Computed values

## Se (P3121)
PBE+D3(BJ) results
volume: 24.4 Å³ per atom
experiment: volume = 26.10 Å³/atom (diffraction)

## Na2Mg3Te4 (P-43m)
AM05 results
volume: 34.0 Å³ per atom

## Nb1 Re1 S2 Se2 (P3m1)
rev-vdW-DF2 results
volume: 19.6 Å³ per atom

## Co5 Nb1 Ru1 Ta1 (Pmm2), at p = 5 GPa
PET-MAD-S 1.6 (machine-learned potential) results
volume: 12.0 Å³ per atom